According to GGA-PBEsol, orthorhombic ordered Mg0.5Hg0.5S (Pmc21) has a directional harmonic mean hole mass ⟨1/mh*⟩⁻¹ of 0.466 m0, a G_VRH of 16.33 GPa, a Hill Young's modulus EH of 44.83 GPa, a Poisson's ratio (Voigt–Reuss–Hill average) of 0.372 and a longitudinal wave speed cL in a polycrystal of 4.000 km s⁻¹.
At the vdW-DF-cx level, triclinic Ag2Mo2O7 (+2% biaxial strain in the (100) plane) shows a calculated bandgap energy of 2.10 eV. In experiments on unstrained Ag2Mo2O7 (P-1), the band gap is 2.63 eV (diffuse reflectance).
At the GGA-PBEsol level, tetragonal Pt12Ag3Sn (P4/mmm) shows a mass density of 18.68 g/cm³, an average nearest-neighbor distance of 2.787 angstrom, a cell parameter a of 3.963 angstrom, a unit-cell parameter c of 15.75 angstrom and an average nearest-neighbor distance at the 12-coordinate Pt site of 2.797 angstrom.
According to r²SCAN, FeCoPb (P63/mmc) has a heat of formation of 0.50 eV per atom.
According to r²SCAN, monoclinic CSi5 (P2/c) has a heat of formation of 0.15 eV per atom.
At the SOGGA level, monoclinic AgZnInSe3 (Cm) shows a calculated bandgap energy of 0.00 eV.
According to LDA, monoclinic CuCPS (Cm) has a calculated bandgap energy of 0.00 eV.
According to PET-MAD-S 1.6 (machine-learned potential), monoclinic Ca2NbN3 (C2/c) has a lowest zone-center optical phonon frequency (negative if imaginary) of 61.28 cm^-1.
At the HSE level, cubic TaW2Al (Fm-3m) shows an electronic DOS in a window of about ±0.2 eV centered on the Fermi energy of 0.698 states/eV per atom and an average electron speed at the Fermi level of 5.467 10⁵ m/s.
At the PET-OMAD-S (machine-learned potential) level, tetragonal Y4AlSb5 (I4/m) shows a mean atomic volume of 27.7 Å3/atom.
According to HSE, tetragonal La3Si2C2 (I4/mmm) has a calculated bandgap energy of 0.00 eV.
At the r²SCAN level, NaLi2MoO4 (I-42m) shows a calculated bandgap energy of 0.61 eV.
At the LDA level, monoclinic C3H9ISn (P21/m) shows a mean atomic volume of 11.8 Å3/atom.
According to GGA-PBEsol, tetragonal AgAuGa2Se4 (I-4) (+1.5% uniaxial strain along [100]) has a total energy per atom referenced to zero strain of 0.590 meV atom⁻¹ and an axial stress under uniaxial loading (tensile positive) of 0.535 GPa.
At the GGA-PBEsol level, orthorhombic La3Pb7 (Cmmm) (remark: without LO-TO splitting) shows a highest optical phonon frequency at Γ of 128 cm^-1.
According to GGA-PBEsol, monoclinic Ca8Te3SeH8 (C2/m) (remark: doubtful) has an average electron effective mass of 0.42 m0.
At the TPSS level, Ta3Ag (Cmmm) (at 8 GPa) shows an electronic DOS in a window of about ±0.2 eV centered on the Fermi energy of 0.793 states/eV per atom and an average electron speed at the Fermi level of 4.047 10⁵ m/s.
According to r2SCAN+rVV10, monoclinic C10H10At2N2Pd (C2/m) has a heat of formation of -0.09 eV per atom.
According to TPSS, monoclinic Be2Si2BiAs3 (C2) has a directional harmonic mean hole mass ⟨1/mh*⟩⁻¹ of 0.191 m0 and a median energy of optical excitations of 3.805 eV.
At the GW (G0W0 from r2SCAN) level, rock-salt TlCl (Fm-3m) (+2% biaxial strain in the (110) plane, other dimensions held) shows a calculated bandgap energy of 3.91 eV. In experiments on unstrained TlCl (Pm-3m), the band gap is 3.22 eV (indirect).
According to LDA, monoclinic Mg2TaN3 (C2/c) (+0.75% uniaxial strain along [010]) has an average electron effective mass of 0.58 m0.
At the r²SCAN level, TaNi7 (C2/m) shows an average nearest-neighbor distance at the 12-coordinate Ni site of 2.515 angstrom.
According to GGA-PBEsol, orthorhombic W4Pd (Fmmm) has an electronic DOS in a window of about ±0.2 eV centered on the Fermi energy of 0.559 states/eV per atom.
According to GGA-PBEsol, beta-PbO2 (+2% biaxial strain in the (001) plane) has a total energy per atom referenced to zero strain of 4.602 meV atom⁻¹ and an average in-plane stress (σxx + σyy)/2 (tensile > 0) of 2.828 GPa.
At the SG4 level, monoclinic PdZn2 (C2/m) (on the lattice of PdAu2) shows an electronic DOS in a window of about ±0.2 eV centered on the Fermi energy of 0.377 states/eV per atom.
According to GFN1-xTB (tight binding), monoclinic ordered Ge1.5Si0.5C (Cm) (at 2.5 GPa) has an electronic DOS in a window of about ±0.2 eV centered on the Fermi energy of 0.064 states/eV per atom.
According to HSE, rhombohedral NaAlS2 (R-3m) has a heat of formation of -1.07 eV per atom.
At the r²SCAN level, trigonal Rh3Ni2Cu (P3m1) shows a net magnetization of 0.57 μB per atom.
At the r2SCAN+D3(BJ) level, chlorothiazide form I (C7H6ClN3O4S2) shows a mean atomic volume of 11.2 Å3/atom. Experiment gives it a volume of 11.34 Å³/atom (130 K, diffraction).
At the rev-vdW-DF2 level, orthorhombic TaW3Se8 (Pmm2) (-1.6% biaxial strain in the (010) plane) (remark: doubtful: the average over energy may be far from the value at the Fermi level itself, and can even change the other way) shows an electronic DOS in a window of about ±0.4 eV centered on the Fermi energy of 0.329 states/eV per atom.
According to r²SCAN, Rb2HgSnSe4 (I-42m) has a lowest zone-center optical phonon frequency (negative if imaginary) of 35.75 cm^-1.
According to r2SCAN0, orthorhombic CI3F (Pnma) (at 3 GPa) has a calculated Eg^dir of 3.528 eV.